Simulation summary

Crystal  Symmetry  Case  Method  Remark  Result  measured
hexagonal Sb2CO  P-6m2, hexagonal  at 15 gigapascals  LAK  -  D(E) averaged from about 0.2 eV below to about 0.2 eV above EF 0.308 states/eV per atom; average band velocity magnitude at EF 6.362 10⁵ m/s  -
monoclinic SiSn  Cm, monoclinic  -0.75% uniaxial strain parallel to [010]  PBE+SOC  -  D(E) averaged from about 0.2 eV below to about 0.2 eV above EF 0.066 states/eV per atom  -
tetragonal TiCu  P4/mmm, tetragonal  -  r2SCAN meta-GGA  doubtful  D(E) averaged from about 0.2 eV below to about 0.2 eV above EF 0.546 states/eV per atom; spin polarisation of the electronic states near the Fermi level -15.64 %  -
Si3C2  Imm2  at 20 GPa  GFN1-xTB (tight binding)  -  D(E) averaged from about 0.2 eV below to about 0.2 eV above EF 0.252 states/eV per atom  -
orthorhombic InGaPBi  Pmm2, orthorhombic  at the lattice parameters of InAlPBi  GGA-PBE  doubtful  D(E) averaged from about 0.2 eV below to about 0.2 eV above EF 0.125 states/eV per atom  -
orthorhombic RhIrO4  Cmmm, orthorhombic  under biaxial strain of +2% in the (100) plane, other dimensions fixed  GGA-PBE  -  D(E) averaged from about 0.2 eV below to about 0.2 eV above EF 0.572 states/eV per atom; strain energy per atom 16.15 meV atom⁻¹; average in-plane stress (tensile positive) 11.67 GPa  -
Nb2CN  P4/mmm  -0.5% biaxial strain in the (001) plane  r2SCAN meta-GGA  -  D(E) averaged from about 0.2 eV below to about 0.2 eV above EF 0.423 states/eV per atom; average band velocity magnitude at EF 8.065 10⁵ m/s; strain energy per atom 1.221 meV atom⁻¹; average in-plane stress (tensile positive) -3.635 GPa  -
orthorhombic PdNiGe2  Pmn2_1, orthorhombic  +1.5% uniaxial strain parallel to [001]  GGA-PBEsol  -  D(E) averaged from about 0.2 eV below to about 0.2 eV above EF 0.274 states/eV per atom; strain energy per atom 1.078 meV atom⁻¹; uniaxial stress (+ tensile, − compressive) 1.431 GPa  -
hcp Co  P63/mmc  -  GGA-PBEsol  -  D(E) averaged from about 0.2 eV below to about 0.2 eV above EF 0.883 states/eV per atom; spin polarisation of the electronic states near the Fermi level -63.94 %; maximum local spin moment 1.657 μ_B  ordered moment = 1.71 μB (powder, for Co)
monoclinic Ru3Ir2Co  C2/m, monoclinic  -  GGA-PBE  -  D(E) averaged from about 0.2 eV below to about 0.2 eV above EF 1.036 states/eV per atom; spin polarisation of the electronic states near the Fermi level -1.05 %; maximum local spin moment 0.685 μ_B  -
orthorhombic MoTi3Si4  Pmmm, orthorhombic  -  optB88-vdW  -  D(E) averaged from about 0.2 eV below to about 0.2 eV above EF 0.605 states/eV per atom  -
monoclinic TaSbS5  Pm, monoclinic  at 12 gigapascals  GGA-PBE  -  D(E) averaged from about 0.2 eV below to about 0.2 eV above EF 0.253 states/eV per atom  -
cubic CuSiC  F-43m, cubic  -  GGA-PBEsol  -  D(E) averaged from about 0.2 eV below to about 0.2 eV above EF 0.491 states/eV per atom; average band velocity magnitude at EF 6.244 10⁵ m/s  -
cubic MnSi  Pm-3m, cubic  -  r2SCAN meta-GGA  doubtful: a missing or small moment may come from starting with too little spin, or none  D(E) averaged from about 0.2 eV below to about 0.2 eV above EF 0.923 states/eV per atom; average band velocity magnitude at EF 4.121 10⁵ m/s  -
Ge4S4Te3Se  -  two-dimensional (2D) nanosheet  DFT-LDA  -  D(E) averaged from about 0.2 eV below to about 0.2 eV above EF 0.491 states/eV per atom  -
tetragonal CdPb3SeTe3  P4/mmm, tetragonal  -  PW91  doubtful  D(E) averaged from about 0.2 eV below to about 0.2 eV above EF 0.092 states/eV per atom  -